DFT results

We ran PBE+D3(BJ) on Pb3SiGe2Cl18 (R32) and found that its conduction-band effective mass is 1.97 m_e.
When the hcp Pd(10-10) surface (film 7.1 angstroms in thickness) is calculated with PBEsol (remark: doubtful: the cells may differ in a second way, such as a distortion that only some of them made, so their differences needn't come from the stated change), the work function is 5.4 eV. Experimentally, Pd (fcc, Fm-3m) has a work function of 5.12 eV.
When the (10-10) facet of lithium-intercalated graphite (LiC6) (film 3.7 angstroms in thickness) is calculated with r²SCAN, the work function is 6.4 eV.
When chalcopyrite CuBSe2 (I-42d) is calculated with PET-OMat-S (machine-learned potential), the formation energy from the elements is -0.1 eV/atom.
We ran LDA on Cu2SeO5 (C2/m) and found that its max. atomic spin moment m_s is 0.015 Bohr magnetons.
When a neutral silicon vacancy (V_{Si}) (site 1 of 3) in SiGe (P3m1) (+1.5% equibiaxial strain in (0001) ∥ cubic {111}, supercell size: 24 atoms, μ at the Ge-rich limit) is calculated with SevenNet-0 (machine-learned potential), the E_f is 1.3 eV.
When manganese incorporated on the iron sublattice (Mn_{Fe}) in a sheet of H2FeO2 (substitution level 1/7) is calculated with PBEsol (remark: doubtful: two programs disagree under PBEsol), the electron affinity (EA) is 1.6 eV.
When Zr2As3Se (P4mm) is calculated with r²SCAN, the density of states within about 0.4 eV of the Fermi energy is 0.209 states/eV per atom.
When Ga2AlSb3 (C2221) is calculated with r²SCAN, the unit-cell parameter a is 6.148 angstrom, the b-axis length is 18.45 angstrom and the cell parameter along the c axis is 6.149 angstrom.
When ScAlO3 (C2/m) is calculated with rigid-ion Morse (force field), the mean atomic volume is 10 Å³/atom. In the lab, ScAlO3 (Pnma) shows a volume of 9.30 Å³/atom (diffraction).
When WVO4 (Cmmm) is calculated with PBE, the unit-cell parameter a is 6.641 angstrom, the b-axis length is 6.848 angstrom, the cell parameter along the c axis is 2.857 angstrom, the theoretical density is 7.638 g/cm³, the ⟨d_NN⟩ is 1.965 angstrom and the smallest interatomic separation is 1.943 angstrom.
When the Si(001) surface (H-terminated 8.2 Å slab) is calculated with vdW-DF-cx (remark: doubtful: it includes the strain energy of another functional's geometry), the E_surf with the bulk solid and H2 molecules as reference states is 0.598 J/m^2.
We ran LDA on a neutral silicon vacancy (V_{Si}) (site 2 of 4) in TaSi4C5 (P3m1) (40-site supercell, all Δμ = 0 relative to the elemental phases) (remark: doubtful: it includes the strain energy of another functional's geometry) and found that its E_f is 5.6 eV.
When the bcc Hg(001) surface (film 3.8 angstroms in thickness) is calculated with PBE, the electron affinity (EA) is 3.3 eV.
We ran PBE+D3 on the Rb2S(010) surface (Pnma) (film 10.1 angstroms in thickness) (remark: doubtful: it includes the strain energy of another functional's geometry) and found that its surface energy is 0.4 J/m^2.
We ran PBE on SnSiO4 (C2221) and found that its mean atomic volume is 17 Å³/atom.
When a neutral native indium interstitial (In_{i}) in zinc-blende InN (32-atom host supercell) is calculated with PBEsol, the largest displacement magnitude among host-lattice atoms is 0.670 angstrom.
When a neutral indium vacancy (V_{In}) (site 1 of 2) in In2GaAlO6 (R3) (40-atom host supercell) is calculated with PBE, the mean radial shift ⟨Δr⟩ of the defect's first neighbours (negative if inward) is 0.141 angstrom and the largest displacement magnitude among host-lattice atoms is 0.332 angstrom.
We ran PBEsol on the HgZnSSe(11-20) surface (P3m1) (film 8.0 angstroms in thickness) and found that its electron affinity (EA) is 4.4 eV.
When the wurtzite HgTe(10-10) surface (P63mc) (film 8.0 angstroms in thickness) is calculated with r²SCAN, the electron affinity (EA) is 4.2 eV. In the lab, HgTe (F-43m) shows an electron affinity of 5.5 eV.
We ran PBE on the Cd(001) surface (Fm-3m) (film 9.0 angstroms in thickness) (remark: doubtful) and found that its film thickness (nucleus to nucleus) is 7.034 angstrom.
We ran PET-MAD-S 1.6 (machine-learned potential) on Cd2NF (R-3m) and found that its arithmetic mean of the Voigt and Reuss shear moduli is 26.66 GPa, its E_VRH is 73.30 GPa, its elastic tensor component C11 is 166.2 GPa, its elastic tensor component C12 is 80.16 GPa, its elastic tensor component C13 is 68.84 GPa and its elastic tensor component C33 is 123.6 GPa.
When a 2D form of alpha-SnS (2L) is calculated with rVV10, the ionization potential (IP) is 4.7 eV. As measured, SnS (Pnma) has an ionisation energy of 4.71 eV (single crystal, 300 K, XPS).
When KRbMg4As2S2 (C222) is calculated with PBEsol (remark: doubtful: it includes the strain energy of another functional's geometry), the formation energy from the elements is -0.8 eV/atom.